Computed values

Compound & Symmetry & Case & Functional & Remark & Result & experiment \\
\hline
HfSi5N8 & I-4 & - & PET-OMat-S+D3(BJ) (machine-learned potential) & - & E$_{form}$ -1.17 eV/atom & - \\
L12 Ni$_3$Mn & Pm$\bar{3}$m & - & MACE-MPA-0 (machine-learned potential) & - & E$_{form}$ -0.13 eV/atom & - \\
CdGeAs$_4$P$_2$ & P$\bar{6}$m2 & at 6 GPa & PBE+D3(BJ) & - & electronic DOS in a window of about ±0.2 eV centered on the Fermi energy 0.294 states/eV per atom & - \\
ordered HgS$_{0.5}$Se$_{0.5}$ & P3m1 & ε$_{biax}$ = -1.5% in the (0001) plane & DFT (PBE) & - & V/N 28.4 Å³ per atom & - \\
B2 CoAl & Pm-3m & - & RPBE & - & E$_{form}$ -0.58 eV/atom & formation enthalpy -26.4 kcal/mol, or -0.572 eV/atom (CsCl type) \\
NiFe & R$\bar{3}$m & - & DFT (PBE) & - & V/N 11.3 Å³ per atom & NiFe (P4/mmm): volume 11.49 Å³/atom (diffraction) \\
half-Heusler NbRuSb & - & - & PET-OMat-S+D3(BJ) (machine-learned potential) & - & shear modulus (VRH average) 66.83 GPa; Young's modulus (Voigt–Reuss–Hill average) 179.3 GPa; single-crystal elastic constant C11 280.4 GPa; single-crystal elastic constant C12 142.5 GPa; single-crystal elastic constant C44 65.45 GPa; VRH Poisson's ratio 0.341 & - \\
HfWTi$_2$O$_8$ & Cmmm & uniaxially strained by -2% along [100] & DFT (r2SCAN) & - & lattice parameter a 6.475 Å; length of lattice vector b 6.659 Å; unit cell dimension c 6.148 Å; mass per unit volume 7.342 g/cm3; average nearest-neighbor distance ⟨d$_{NN}$⟩ 1.970 Å; minimum first-shell distance around O 1.953 Å & - \\
BN (boron nitride) & P$\bar{6}$m2 & under +2.25% shear between [1$\bar{1}$00] and [0001] & GFN1-xTB (tight binding) & - & strain energy E$_s$ 0.003 meV atom⁻¹; shear stress component 0.007 GPa & - \\
Ba$_2$LaTaO$_6$ & R$\bar{3}$ & ε$_{biax}$ = +1.5% in the (0001) plane & HSE06@PBE & - & calculated min. direct gap 5.386 eV & - \\
B2 TiRu & Pm-3m & - & DFT-LDA & - & K$_0$ 249 GPa & - \\
cubic perovskite SrNbO$_3$ & - & uniaxially strained by -1.5% along [110] & WC & doubtful & electronic DOS in a window of about ±0.2 eV centered on the Fermi energy 0.246 states/eV per atom & - \\